NbHf2C2N in I4mm was studied in GGA-PBEsol, where its atomic volume equals 12 Å³ per atom.

As measured, Zr (P63/mmc) at ambient pressure has a volume of 23.28 Å³/atom (diffraction). α-zirconium (at 2 GPa) was studied in r²SCAN, where its atomic volume equals 23 Å³ per atom.

As measured, CoSbS (Pmn21) has a volume of 17.15 Å³/atom (diffraction). Within PET-OMAD-S (machine-learned potential), cobalt sulfoantimonide (CoSbS) in P213 is found to have an atomic volume of 16 Å³ per atom.

Al2PAs in P-4m2 (-1% biaxial strain in the (001) plane) was studied in PBE+D3(BJ), where its atomic volume equals 21 Å³ per atom.

Zn2SrGe2 in I4/mmm was studied in SevenNet-l3i5 (machine-learned potential), where its atomic volume equals 21 Å³ per atom.

B3 aluminum monophosphide (-0.5% biaxial strain in the (001) plane) was studied in GFN1-xTB (tight binding), where its atomic volume equals 21 Å³ per atom.

rocksalt calcium monotelluride in Fm-3m was studied in LDA, where its shear modulus (VRH average) equals 27.60 GPa, its VRH Young's modulus equals 68.60 GPa, its c11 equals 104.9 GPa, its c12 equals 14.25 GPa, its c44 equals 19.56 GPa and its highest Γ-point phonon frequency of the simulation cell equals 182.5 cm-1.

Experiment gives unstrained MgCO3 (R-3c) a volume of 9.31 Å³/atom (297 K, diffraction). Within TPSS, calcite-type magnesium carbonate (-1% biaxial strain in the (0001) plane) is found to have an atomic volume of 9 Å³ per atom.

Within PET-MAD-S 1.6 (machine-learned potential), Al5TaNbTi in P4/mmm is found to have a K_0 of 121 GPa.

SrAs2O6 in P-31m was studied in GGA-PBEsol, where its calculated min. direct gap equals 3.791 eV.

Measurements on CaC2 (I4/mmm) at ambient pressure find a = 3.886, c = 6.401 Å (powder, diffraction). Measurements on CaC2 (tetragonal, I4/mmm) at ambient pressure find a density of 2.22 g/cm³ (298 K). Within r²SCAN, calcium dicarbide-I in I4/mmm (at 5 GPa) is found to have a cell parameter a of 3.761 Å, a length of lattice vector c of 6.314 Å, a density ρ of 2.384 g/cm³, a mean NN distance of 1.678 Å, a shortest Ca–neighbor distance in the first coordination shell of 2.532 Å and a maximum distance from Ca to its first-shell neighbors of 2.732 Å.

As measured, NiSc (Pm-3m) at ambient pressure has a volume of 15.94 Å³/atom (diffraction). Within LDA, NiSc in Pm-3m (at 4 GPa) is found to have an atomic volume of 14 Å³ per atom.

Within r²SCAN, WGeC2 in R3m is found to have a D(E) averaged from about 0.2 eV below to about 0.2 eV above E_F of 0.328 states/eV per atom, an avg. Fermi velocity v_F of 4.234 10⁵ m/s, a Drude plasma energy ħω_p averaged over directions of 3.826 eV, an in-plane Drude plasma frequency of 4.065 eV, a free-carrier plasma energy in the c direction of 3.296 eV and a ⟨ρλ⟩ (orientational average) of 15.84 10⁻¹⁶ Ω m².

Within GGA-PBEsol, BAlN2 in P-4m2 is found to have a density ρ of 3.389 g/cm³, a mean NN distance of 1.693 Å, a cell parameter a of 2.796 Å, a length of lattice vector c of 4.126 Å and a mean distance between the boron site and the 4 closest atoms of 1.643 Å.

Experiment gives unstrained In2Au (Fm-3m) a resistivity of 8 μΩ cm (295 K, quoted from Jan et al.). Within r²SCAN, blue gold (In2Au) (+3% biaxial strain in the (111) plane, other dimensions held) is found to have a lowest optical phonon frequency at Γ (imaginary shown as negative) of 97.46 cm-1, a phonon-limited in-plane resistivity ρ_ab at 300 K of 10.21 μΩ cm, a phonon-limited resistivity along the c axis at 300 K of 10.17 μΩ cm, an electron-phonon coupling strength λ of 0.503 and an electron mean free path at 300 K of 12.17 nm.

Within GGA-PBEsol, AlGa2SbAs2 in I-4m2 is found to have an atomic volume of 25 Å³ per atom.

Within GGA-PBEsol, PtRhRu2 in I4/mmm is found to have a cell parameter a of 3.783 Å, a length of lattice vector c of 7.693 Å, a density ρ of 15.09 g/cm³ and a mean NN distance of 2.675 Å.

C15 ScAl2 in Fd-3m was studied in GGA-PBEsol, where its atomic volume equals 18 Å³ per atom.

Within PET-OMAD-S (machine-learned potential), InTi3N4 in Pm-3m is found to have a shear modulus (VRH average) of 136.9 GPa, a VRH Young's modulus of 347.2 GPa, a highest Γ-point phonon frequency of the simulation cell of 643.0 cm-1, an alloy formation enthalpy from the Fm-3m parent compounds TiN and InN of 235.2 meV per atom, a Poisson's ratio (Hill) of 0.268 and a longitudinal wave velocity of the polycrystalline aggregate of 8.216 km s⁻¹.

Measurements on unstrained AgCd (Pm-3m) find a band gap of 0 eV (metallic, no gap). Within GGA-PBEsol, CsCl-type AgCd (on the lattice of MgAg) is found to have a calculated band gap of 0.0 eV.

Within GGA-PBEsol, SnCuNi in I4mm (on the lattice of NiCuAl) is found to have a ρ_0λ within the basal plane of 8.252 10⁻¹⁶ Ω m² and a c-axis resistivity scaling figure of merit (ρ_0λ) of 12.02 10⁻¹⁶ Ω m².

Within GGA-PBE, Nb2TaHfN4 in P-6m2 is found to have a D(E) averaged from about 0.2 eV below to about 0.2 eV above E_F of 0.194 states/eV per atom.

calcium dichloride (CaCl2) in Fm-3m was studied in optB88-vdW, where its m_e* equals 0.89 m₀.

Experiment gives unstrained KMgF3 (Pm-3m) a volume of 12.67 Å³/atom (diffraction). Within r²SCAN+rVV10, parascandolaite (potassium trifluoromagnesate) (+1.6% biaxial strain in the (001) plane) is found to have an atomic volume of 13 Å³ per atom.